{"compound": "ordered ZrSe₁.₂Te₀.₈", "space_group": "P3̄m1", "method": "r2SCAN+rVV10", "mean density of states in a window of roughly ±0.4 eV centred on E_F [states/eV per atom]": 0.232, "polycrystalline shear modulus in the Voigt-Reuss-Hill approximation [GPa]": 21.49, "Hill-averaged Young's modulus [GPa]": 52.39, "C11 [GPa]": 96.86, "C12 [GPa]": 20.53, "C13 [GPa]": 10.00}
{"compound": "MgHgCdSe₃", "space_group": "P3m1", "system": "on the lattice of MgHgCdS3", "method": "PBEsol", "conduction-band effective mass [m_e]": 0.06}
{"compound": "C₅H₃BrOS", "space_group": "P2₁/c", "method": "rVV10", "volume [Å3/atom]": 13.3, "experiment": "volume 13.64 Å³/atom (100 K, diffraction)"}
{"compound": "Zn2SSe", "space_group": "Cm", "method": "r2SCAN", "total energy with respect to the Pm-ordered phase [meV/atom]": 1.903}
{"compound": "Ag₂Cu₇", "space_group": "P3̄1m", "method": "r2SCAN+rVV10", "mean density of states in a window of roughly ±0.2 eV centred on E_F [states/eV per atom]": 0.272}
{"compound": "Hf₃Mn₂Ag", "space_group": "P4/mmm", "system": "at 10 GPa", "method": "r2SCAN+rVV10", "mean density of states in a window of roughly ±0.2 eV centred on E_F [states/eV per atom]": 0.583}
{"compound": "KNi2Se2", "space_group": "I4/mmm", "method": "PBEsol", "C33 [GPa]": 49.02, "C44 [GPa]": 21.37, "Voigt-Reuss-Hill Poisson ratio ν_VRH": 0.305, "polycrystalline longitudinal sound velocity [km s⁻¹]": 3.675, "transverse wave speed c_T in a polycrystalline solid [km s⁻¹]": 1.945, "Debye characteristic temperature from elastic data [K]": 241.8, "experiment": "Debye temperature 211 K (ThCr2Si2-type tetragonal, powder, calorimetric, specific heat)"}
{"compound": "ordered Sn₀.₅Ge₀.₅S₀.₅Se₀.₅", "space_group": "Pm", "system": "+0.75% shear strain between [100] and [001]", "method": "GLLB-SC", "conduction-band effective mass [m_e]": 0.31}
{"compound": "Pb₂HgS₂Te", "space_group": "I4̄m2", "method": "PBEsol0", "computed bandgap [eV]": 1.45}
{"compound": "MoO₃", "space_group": "Cmcm", "system": "+0.5% uniaxial strain along [010]", "method": "r2SCAN+rVV10", "volume [Å3/atom]": 12.3, "experiment": "unstrained MoO3 (Pnma): volume 12.68 Å³/atom (diffraction)"}
{"compound": "Sm2Ir3PdSi4", "space_group": "P-4m2", "method": "HSE06", "computed bandgap [eV]": 0.00}
{"compound": "Ta4Co5", "space_group": "I4/mmm", "method": "WC", "mean density of states in a window of roughly ±0.2 eV centred on E_F [states/eV per atom]": 1.023}
{"compound": "Y₂Au₂In", "space_group": "P4/mbm", "method": "LAK", "remark": "doubtful: it includes the strain energy of another functional's geometry", "formation energy from the elements [eV atom⁻¹]": -0.84}
{"compound": "Fe2Co9Cu", "space_group": "P4/mmm", "method": "PET-OMat-S (machine-learned potential)", "polycrystalline shear modulus in the Voigt-Reuss-Hill approximation [GPa]": 75.21, "Hill-averaged Young's modulus [GPa]": 198.6, "C11 [GPa]": 237.2, "C12 [GPa]": 162.0, "C13 [GPa]": 155.6, "C33 [GPa]": 237.0}
{"compound": "Sn₂Si₅C", "space_group": "I4̄", "system": "+3.6% biaxial strain in the (001) plane", "method": "PBEsol", "strain energy per atom [meV/atom]": 19.58, "direction-averaged in-plane stress σ_ip (positive for tension) [GPa]": 4.056}
{"compound": "ScPb₂TaO₆", "space_group": "P2₁/c", "system": "at 6 GPa", "method": "BEEF-vdW", "computed bandgap [eV]": 2.77}